Computed values

According to r2SCAN+rVV10, SrLaZnInSe5 [Cmc21] has a mass per unit volume of 5.90 g/cm3, a decomposition energy (negative if stable) of 43 meV atom⁻¹ and a cohesive energy (E_coh) of 4.20 eV atom⁻¹.

According to DFT (PBE), SbAsO3 [I4_1md] has a mass per unit volume of 4.15 g/cm3, a decomposition energy (negative if stable) of 19 meV atom⁻¹ and a cohesive energy (E_coh) of 4.24 eV atom⁻¹.

At the DFT (PBE) level, NdPt2B [P6222] shows a mass per unit volume of 13.02 g/cm3, a decomposition energy (negative if stable) of -61 meV atom⁻¹ and a density of states at the Fermi level of 0.27 per eV per atom.

According to r2SCAN meta-GGA, Fe3CoB2 [Fmm2] has a B_0 of 246 GPa.

According to r2SCAN meta-GGA, BaCrRuH6 [Cc] has a largest atom-resolved magnetic moment of 2.67 μ_B, a μ_0M of 0.00 T and an E(lowest non-FM order) − E(FM) of -6.2 meV per magnetic atom.

According to DFT (PBEsol), ScMgIn [P6_3/mmc] has a cell volume per atom of 21.5 Å3/atom.

According to r2SCAN meta-GGA, ZnAc2O2Br4 [P-4m2] has a magnetization M of 0.00 μ_B/atom.

According to r2SCAN+rVV10, CsTlF3 [I4/m] has a mass per unit volume of 6.18 g/cm3 and a cohesive energy (E_coh) of 3.64 eV atom⁻¹.

According to DFT (PBE), CrB [Cmcm] has a B_0 of 301 GPa. When it is measured, the bulk modulus is 269 GPa (powder, X-ray diffraction under hydrostatic compression).

According to r2SCANh, magnesium silicon nitride (MgSiN2) [Pmc2_1] has a cell volume per atom of 10.5 Å3/atom.

At the r2SCAN meta-GGA level, WSeBr [F-43m] shows a mass per unit volume of 8.48 g/cm3, a decomposition energy (negative if stable) of 81 meV atom⁻¹ and a cohesive energy (E_coh) of 4.46 eV atom⁻¹.

At the r2SCAN meta-GGA level, Mo7Mn [Im-3m] shows a mass per unit volume of 9.82 g/cm3, a cohesive energy (E_coh) of 5.28 eV atom⁻¹ and a density of states at the Fermi level of 0.567 per eV per atom.

At the PBE+U level, MnVO3 [Cc] shows a magnetization M of 0.00 μ_B/atom.

At the r2SCAN meta-GGA level, Sc2Si2B [Cmmm] shows a mass per unit volume of 3.22 g/cm3, a decomposition energy (negative if stable) of 176 meV atom⁻¹, a cohesive energy (E_coh) of 5.33 eV atom⁻¹ and a density of states at the Fermi level of 0.31 per eV per atom.

According to derived from the RPA on formation and cohesion (on PBEsol's orbitals), L21 Ni2ZrAl has a −ΔH_f per unit mass (RPA) of 0.959 kJ/g.

According to r2SCAN+U+V (U and V by linear response), KNiCl3 [Pnma] (element: Ni) has a r2SCAN+U+V max. site moment of 1.75 μ_B.

According to r2SCAN meta-GGA, MgHAsO4 [Pm] has a B_0 of 146 GPa.

At the r2SCAN+rVV10 level, Na2RaCdAs2 [Pmc21] shows a mass per unit volume of 5.25 g/cm3, a decomposition energy (negative if stable) of 1 meV atom⁻¹ and a cohesive energy (E_coh) of 2.63 eV atom⁻¹.

At the r2SCAN+rVV10 level, metastudtite UO2(O2)·2H2O shows a magnetization M of 0.00 μ_B/atom.

According to r2SCAN meta-GGA, Cu2AlBSe4 [Pc] has a mass per unit volume of 5.19 g/cm3 and a cohesive energy (E_coh) of 3.92 eV atom⁻¹.

According to HSE06 hybrid DFT, chalcopyrite CdSnP2 [I-42d] has a calculated minimum direct energy gap of 1.15 eV. Experiment gives CdSnP2 (I-42d) a band gap of 1.17 eV (chalcopyrite, direct, lowest interband transition A).

At the r2SCAN meta-GGA level, Li7CuF9 [Cm] shows an enthalpy of formation of -2.87 eV atom⁻¹.

At the r2SCAN meta-GGA level, CsCuVSe3 [Cmc21] shows a calculated minimum direct energy gap of 0.72 eV.

According to r2SCAN+rVV10, mercury(II) chromate (HgCrO4) [P2_1/c] has a mass per unit volume of 6.37 g/cm3, a decomposition energy (negative if stable) of -39 meV atom⁻¹ and a cohesive energy (E_coh) of 4.00 eV atom⁻¹. In the lab, it shows a density of 6.14 g/cm³.